Calculated properties

Task: estimate the r²SCAN result for lithium magnesium manganese oxide (LiMgMn6O8) in Fm-3m, cubic.
Answer: ΔEf -2.1 eV atom⁻¹

Task: estimate the HSE result for NaLiGeO3 in C2/m, monoclinic.
Answer: V/N 9 Å³/atom

Q: What does GGA-PBE give for intermetallic SrAu5 in P6/mmm, hexagonal?
A: The ΔEf is -0.5 eV atom⁻¹.

Q: What does r²SCAN give for Mo3B2 in Cmmm?
A: The ΔEf is -0.4 eV atom⁻¹.

Q: What does r²SCAN give for In2SeS in R3m?
A: The ΔEf is -0.7 eV atom⁻¹.

Task: estimate the LDA against the same structure result for chromic arsenate in I41md, tetragonal (compare: structure).
Answer: total energy in the local density approximation minus that of the lower structure in the attempt's report -85 meV per atom

Task: estimate the r²SCAN result for Sr2GdRuO6 in P21/c.
Answer: maximum altermagnetic spin splitting 0.13 eV, average AM spin splitting 0.018 eV and stabilization energy of the best altermagnetic state over the best non-altermagnetic state 1.5 meV per magnetic atom

Task: estimate the r2SCAN+rVV10 result for CsMnWCl7 in P42/mmc.
Answer: lowest energy among non-FM spin configurations, referenced to FM -8 meV per magnetic atom

Task: estimate the r²SCAN result for DyAsTe in Pnma (remark: 4f moments left out).
Answer: magnetic moment 0.0 Bohr magnetons per atom

Q: What does r²SCAN give for MnO(OH) in Pnma?
A: The incompressibility is 95 GPa.
Experimentally, it has a bulk modulus of 84 GPa (powder, energy-dispersive XRD in a multi-anvil press).

Task: estimate the r2SCAN+U result for MnPCl7 in P63, hexagonal.
Answer: magnetic moment 0.0 Bohr magnetons per atom

Q: What does GGA-PBE give for Nb8C4Te7 in P3m1?
A: The ΔEf is -0.5 eV atom⁻¹.